GaAl2N2Sb (space group P21); PET-OMAD-S (machine-learned potential); G$_{Hill}$ 61.38 GPa; Hill-averaged Young's modulus 157.4 GPa; Poisson's ratio from the Hill-averaged bulk and shear moduli 0.282; longitudinal acoustic velocity (polycrystalline average) 6.302 km s⁻¹; aggregate shear-wave velocity V$_S$ 3.472 km s⁻¹; elastic Debye temperature θ$_D$ 468.5 K
Ag2 Co1 Cu1 N2 Pb4 (space group I4/mmm, no. 139); r2SCAN+rVV10; mean atomic volume 19.7 Å³/atom
Ca1 Ni1 P2 Pd1 (space group I$\bar{4}$m2, no. 119), uniaxially strained by +3.6% along [001]; DFT-LDA; density of states N(E) averaged over approximately E$_F$ ± 0.2 eV 0.489 states/eV per atom
delta-NbNi$_3$, +1.6% (010) biaxial strain, out-of-plane dimension fixed; LDA (VWN); density of states N(E) averaged over approximately E$_F$ ± 0.2 eV 0.665 states/eV per atom
P4 Re1 Ta1 W2 (space group C2, no. 5); GGA-PBEsol; elastic Debye temperature θ$_D$ 455.4 K
W4AuSnC2 (space group P-6m2); GGA-PBEsol; mean atomic volume 14.2 Å³/atom
Ba1 In2 Mg2 Sc1 (space group P$\bar{3}$m1, no. 164); GGA-PBEsol; minimum optical phonon frequency ω$_{min}$ at the Γ point (imaginary modes negative) 66.00 cm⁻¹; phonon contribution to the basal-plane electrical resistivity at 300 K 40.71 μΩ-cm; phonon-limited resistivity along the c axis at 300 K 112.3 μΩ-cm; λ 0.462; 300 K electron mean free path 4.159 nm
Bi1 Li1 S1 Se1 (space group R3m, no. 160); evGW@r2SCAN; computed bandgap energy 2.00 eV
RuB (ruthenium monoboride) (space group P$\bar{6}$m2, no. 187), biaxially strained by -2% in the (10$\bar{1}$0) plane; WC; computed bandgap energy 0.00 eV
Au2 Cs3 I1 (space group Immm, no. 71), uniaxially strained by -3% along [001]; GGA-PBEsol; mean atomic volume 48.5 Å³/atom
Bi4 Se5 Te1 (space group Cm, no. 8); DFT-LDA (remark: doubtful: it includes the strain energy of another functional's geometry); E$_f$ -0.33 eV/atom
Ge1 Pb2 Sn1 (space group Pmm2, no. 25), at a pressure of 4.5 GPa; mBEEF; density of states N(E) averaged over approximately E$_F$ ± 0.2 eV 0.193 states/eV per atom
AgIr7 (space group P4/mmm), -1.5% biaxial strain in the (110) plane; GGA-PBEsol; mean atomic volume 14.1 Å³/atom
Ir1 Ni1 Ru2 (space group Pmm2, no. 25); GGA-PBEsol; bulk elastic modulus 328 GPa
Nb3C2 (space group P4/mbm); MACE-MPA-0 (machine-learned potential); G$_{Hill}$ 123.1 GPa; Hill-averaged Young's modulus 323.2 GPa; second-order elastic constant C$_{11}$ 431.6 GPa; second-order elastic constant C$_{12}$ 243.3 GPa; second-order elastic constant C$_{13}$ 179.0 GPa; second-order elastic constant C$_{33}$ 517.0 GPa
Mg4 S1 Te3 (space group Pmm2, no. 25); GGA-PBEsol; E$_f$ -0.95 eV/atom
Pb4 S5 Se3 (space group Cm, no. 8); PET-OMat-S (machine-learned potential); bulk elastic modulus 27 GPa
Al1 N2 Sc1 (space group P$\bar{4}$m2, no. 115), biaxially strained by -1% in the (110) plane; AM05; mean atomic volume 12.2 Å³/atom
Ga3 Sr1 Zn2 (space group P6/mmm, no. 191); GGA-PBEsol; E$_f$ -0.27 eV/atom
Al5 As1 Sb4 (space group R3m, no. 160); SG4; E$_f$ -0.07 eV/atom
HfMo3Zr2C2N4 (space group Amm2); r²SCAN; E$_f$ -0.82 eV/atom
Mg1 Zn1 Zr2 (space group P4/mmm, no. 123); PET-MAD-S 1.6 (machine-learned potential) (remark: without LO-TO splitting); top zone-centre optical mode 299 cm⁻¹
Al1 Hf1 Ni1 Pt1 (space group F$\bar{4}$3m, no. 216); TPSS; density of states N(E) averaged over approximately E$_F$ ± 0.2 eV 0.622 states/eV per atom; average Fermi velocity 4.421 10⁵ m/s
ZrAuCuIn (space group F-43m); HSE03; second-order elastic constant C$_{44}$ 66.49 GPa; Poisson's ratio from the Hill-averaged bulk and shear moduli 0.362
Hf1 S4 V1 (space group P$\bar{6}$m2, no. 187); MS-B86bl; density of states N(E) averaged over approximately E$_F$ ± 0.2 eV 0.124 states/eV per atom; near-E$_F$ spin polarization 56.25 %; maximum spin magnetic moment on a single atom 1.121 Bohr magnetons
L12 PtAu$_3$; BEEF-vdW; minimum optical phonon frequency ω$_{min}$ at the Γ point (imaginary modes negative) 83.73 cm⁻¹
Ca1 S1 Se1 Sr1 (space group R3m, no. 160); PET-OMat-S (machine-learned potential); lattice thermal conductivity at 300 K, averaged over x, y and z 5.070 W m-1 K-1; 300 K lattice thermal conductivity (LTC) transverse to the c axis 5.004 W m-1 K-1; c-axis component of the lattice thermal conductivity tensor at 300 K 5.204 W m-1 K-1; mean κ$_{lat}$ of the monoisotopic crystal at T = 300 K 5.181 W m-1 K-1
B19 VPt; HISS+SOC; mean atomic volume 13.8 Å³/atom; vs experiment: VPt (P4/mmm): volume = 14.08 Å³/atom (diffraction)
Al1 B1 N1 P1 (space group Pmm2, no. 25); r2SCAN-L; mean atomic volume 11.2 Å³/atom
MgS (space group P63mc); HSE; computed bandgap energy 4.53 eV
Co1 Mn1 Ni2 (space group R$\bar{3}$m, no. 166); r²SCAN; E$_f$ 0.03 eV/atom
Ni1 Rh2 Sc1 (space group P4/mmm, no. 123); BEEF-vdW; mean atomic volume 14.6 Å³/atom